Calculations on β-cristobalite SiO2 (I-42d, #122) with HSE06 (remark: without LO-TO splitting) yield a highest-frequency Γ mode without LO–TO splitting of 1165 cm-1. In experiments on SiO2 (rutile (stishovite), P42/mnm), the highest zone-centre phonon is 967 cm⁻¹ (Raman scattering).
With HSE06, we obtain for Sn2Pb2HgTe5 (Imm2, #44) a density of states within about 0.2 eV of the Fermi energy of 0.167 states/eV per atom.
Calculations on W2Ta3 (C2/m) (on the lattice of Nb2Ta3) with r2SCAN (remark: without LO-TO splitting) yield a highest-frequency Γ mode without LO–TO splitting of 159 cm-1.
Calculations on HfNbSnS6 (R3) with r²SCAN+D3(BJ) yield a theoretical density of 4.849 g/cm3, an average nearest-neighbor distance ⟨d_NN⟩ of 2.482 Å, an a-axis lattice constant of 6.306 Å, a lattice constant c of 17.38 Å and a ⟨d_NN⟩ (Nb site, 6-fold coordination) of 2.483 Å.